Crystal  Space group  System  experiment  Method  Remark  Result
C10H8N2  P21/c  +3% uniaxial strain along [001]  C10H8N2 (P21/c): a = 3.975, b = 9.263, c = 11.591 Å (100 K, diffraction, on the paper's own axes)  HSE06+D3  -  cell parameter a 3.910 Å; b 9.142 Å; c lattice constant 11.85 Å; ρ_calc 1.225 g cm⁻³; average nearest-neighbor distance 1.163 Å; distance from nitrogen to the closest atom in its first coordination shell 1.169 Å
monoclinic BeCd₃Zn₆S₁₀  No. 6  -  -  HSE06 hybrid DFT  -  E_f -0.86 eV/atom
orthorhombic CdSnMg₂O₄  No. 25  -  -  r²SCAN+rVV10  doubtful: the gap is so narrow that the bands may be crossed or inverted  theoretical E_g (direct) 1.454 eV
tetragonal Pd₃NiAu₂  No. 123  spins ferromagnetic  -  r2SCAN meta-GGA  doubtful: it includes the strain energy of another functional's geometry  E_f -0.04 eV/atom